Formula; Symmetry; System; Functional; Remark; Volume [Å3/atom]; expt.
ordered W0.5Mo0.5O3; Cmm2, orthorhombic; +1% uniaxial strain along [010]; SevenNet-l3i5 (machine-learned potential); -; 14.6; -
CoNi3Cu2Sn6 intermetallic; P-3m1, trigonal; -; MACE-MPA-0 (machine-learned potential); -; 18.0; -
ordered Ta0.2Nb0.8N; P-6m2, hexagonal; -; PBEsol; -; 10.6; -
Fe2Co3Cu3; P4mm; -; SevenNet-0 (machine-learned potential); -; 11.4; -
CaCrO4; I41/amd; -; RPBE; -; 14.9; volume 13.89 Å³/atom (diffraction)
NbW5 intermetallic; Cmmm, orthorhombic; at 3 GPa; PBEsol; -; 15.8; -
PbNi3S4; Pmmm; -; PBEsol; -; 18.4; -
BiCa3O7P; I4mm, tetragonal; -; PBE; -; 14.7; -
KLaSn2O6; P4/mmm; -1% biaxial strain in the (110) plane; PBEsol+SOC; -; 13.2; -
vanadium bismuth antimonide (V3BiSb); R-3m, rhombohedral; +0.5% biaxial strain in the (0001) plane; r²SCAN; -; 18.4; -
chromium aluminum oxide (CrAl3O6); R3, rhombohedral; -; PBE; -; 9.1; -
indium scandium aluminum oxide (In2ScAlO6); P-6m2, hexagonal; -; SevenNet-0 (machine-learned potential); -; 12.3; -
GeHfSiZr; Pmm2, orthorhombic; -; PBEsol; -; 18.0; -
WRe3 intermetallic; P4/mmm, tetragonal; -; PET-OMat-S (machine-learned potential); -; 15.4; -
beryllium zinc selenide (BeZnSe2); I-42d, tetragonal; -; SevenNet-0 (machine-learned potential); -; 20.4; -
indium gallium oxide (InGaO3); R3c, rhombohedral; -; MACE-MPA-0+D3(BJ) (machine-learned potential); -; 11.2; InGaO3 (P63/mmc): volume 11.42 Å³/atom (diffraction)
strontium niobium titanium oxide (Sr2NbTiO6); P4/mmm, tetragonal; -3% biaxial strain in the (110) plane; PBEsol; -; 12.0; -
spinel CdCr2Se4; Fd-3m, cubic; -1% uniaxial strain along [111]; CHGNet 0.3.0 (machine-learned potential); -; 22.9; unstrained CdCr2Se4 (Fd-3m): volume 22.12 Å³/atom (diffraction)
titanium hafnium silicide (TiHfSi); P63/mmc, hexagonal; -1.2% biaxial strain in the (0001) plane; PBEsol; -; 16.0; -
scandium aluminum nitride (Sc2AlN3); P-3m1, trigonal; -1.6% uniaxial strain along [0001]; r²SCAN; -; 10.3; -
wurtzite InSb; -; -; r²SCAN; -; 35.2; InSb (F-43m): volume 34.12 Å³/atom (diffraction)
BaCd3O4; Pm-3m; -; PBE; -; 16.1; -
CdIn2SnO6; P-6m2; -; LDA; -; 13.4; -
fluorite-type F2Mg; -; -; PBE+D4; doubtful: the cell isn't fully relaxed; 10.4; F2Mg (P42/mnm): volume 10.88 Å³/atom (diffraction)
HfO8Si2Zr; I-4m2, tetragonal; at 20 GPa; WC; -; 10.1; -
ordered Ga0.75Al0.25P; Amm2, orthorhombic; at 1.5 GPa; PBE+D3; -; 20.3; -
GeSiTaZr; Pmm2, orthorhombic; +1% biaxial strain in the (010) plane; PBEsol; -; 17.2; -
rock-salt CNb; -; at 3 GPa; RPBE; -; 11.3; CNb (Fm-3m) at ambient pressure: volume 11.16 Å³/atom (diffraction)
GaIn3PSb3; Pmm2, orthorhombic; +1.5% biaxial strain in the (001) plane; r2SCAN+D3(BJ)-ATM; -; 31.1; -
tin lead oxide (SnPb3O4); I4mm, tetragonal; -; rev-vdW-DF2; -; 19.8; -
Ag2CuAl intermetallic; P4/mmm, tetragonal; at 16 GPa; PBEsol; -; 13.5; -
anatase (O2Ti); -; -2% uniaxial strain along [001]; PET-OMAD-S (machine-learned potential); -; 11.2; unstrained O2Ti (I41/amd): volume 11.35 Å³/atom (298 K, diffraction)